{"compound": "Ni3Sn4", "space_group": "R-3m, #166", "method": "DFT-PBEsol", "electronic density of states near the Fermi level (within about 0.4 eV) [states/eV per atom]": 0.407}
{"compound": "Y2V2O7", "space_group": "Fd-3m, #227", "system": "point defect In_V, on 1 of 8 sublattice sites", "method": "DFT-PBEsol", "electronic density of states near the Fermi level (within about 0.4 eV) [states/eV per atom]": 0.371, "spin polarisation in the vicinity of the Fermi level [%]": 94.61, "net spin magnetization integrated over the cell [μB]": 6, "maximum local spin moment [μB]": 0.933}
{"compound": "Rh7In3", "space_group": "P-1, #2", "system": "point defect Va_In^{0} (next to 12 Rh), cell size N_atoms = 30", "method": "rev-vdW-DF2", "electronic density of states near the Fermi level (within about 0.4 eV) [states/eV per atom]": 1.191}
{"compound": "Y10Sn3As3", "space_group": "P-62m, #189", "system": "point defect H_i^{0}, cell size N_atoms = 32", "method": "DFT (LDA)", "electronic density of states near the Fermi level (within about 0.4 eV) [states/eV per atom]": 0.727}
{"compound": "MgMnIn4Se8", "space_group": "R3m, #160", "system": "point defect S_Se (next to 3 In and 1 Mg), on 1 of 16 sublattice sites", "method": "r2SCAN+rVV10", "remark": "not the ground state", "electronic density of states near the Fermi level (within about 0.4 eV) [states/eV per atom]": 0.098, "spin polarisation in the vicinity of the Fermi level [%]": 92.68, "net spin magnetization integrated over the cell [μB]": 9.971, "maximum local spin moment [μB]": 4.499}
{"compound": "Cu11Al", "space_group": "P-62m, #189", "method": "BEEF-vdW", "electronic density of states near the Fermi level (within about 0.4 eV) [states/eV per atom]": 0.298}
{"compound": "TaWMoP3", "space_group": "R3, #146", "system": "vanadium replacing Ta, on 1 of 4 sublattice sites", "method": "DFT (LDA)", "electronic density of states near the Fermi level (within about 0.4 eV) [states/eV per atom]": 0.462}
{"compound": "LaRhSi", "space_group": "P213, #198", "method": "DFT-HSE06", "electronic density of states near the Fermi level (within about 0.4 eV) [states/eV per atom]": 0.307}
{"compound": "Zr6PtSb2", "space_group": "P31m, #157", "system": "point defect As_Sb, on 1 of 12 sublattice sites", "method": "r2SCAN+SOC", "electronic density of states near the Fermi level (within about 0.4 eV) [states/eV per atom]": 0.660}
{"compound": "W2Cr2CN3", "space_group": "P-6m2, #187", "method": "DFT-HSE06", "electronic density of states near the Fermi level (within about 0.4 eV) [states/eV per atom]": 0.408}
{"compound": "NbMoCoAl9", "space_group": "P312, #149", "method": "mBEEF", "electronic density of states near the Fermi level (within about 0.4 eV) [states/eV per atom]": 0.565}
{"compound": "inverse trirutile WV2O6", "method": "DFT-PBEsol", "electronic density of states near the Fermi level (within about 0.4 eV) [states/eV per atom]": 0.564, "spin polarisation in the vicinity of the Fermi level [%]": 46.15, "maximum local spin moment [μB]": 1.286, "measured": "ordered moment = 0.9 μB (for V, neutron powder diffraction)"}
{"compound": "CrCuAl2", "space_group": "P4/mmm, #123", "method": "DFT-HSE06", "electronic density of states near the Fermi level (within about 0.4 eV) [states/eV per atom]": 0.305, "spin polarisation in the vicinity of the Fermi level [%]": -0.96, "maximum local spin moment [μB]": 3.532}
{"compound": "SrCuP", "space_group": "P-6m2, #187", "system": "point defect He_i^{0}, cell size N_atoms = 24", "method": "DFT-HSE06", "electronic density of states near the Fermi level (within about 0.4 eV) [states/eV per atom]": 0.086}
{"compound": "Ti3RuPd4", "space_group": "P4/mmm", "system": "Au substituting for Pd (next to 8 Pd, 1 Ru and 5 Ti), 1 in 16", "method": "DFT-PBEsol", "electronic density of states near the Fermi level (within about 0.4 eV) [states/eV per atom]": 0.562}
{"compound": "Ca2Pt3AlSi4", "space_group": "C222", "method": "DFT-PBEsol", "electronic density of states near the Fermi level (within about 0.4 eV) [states/eV per atom]": 0.357}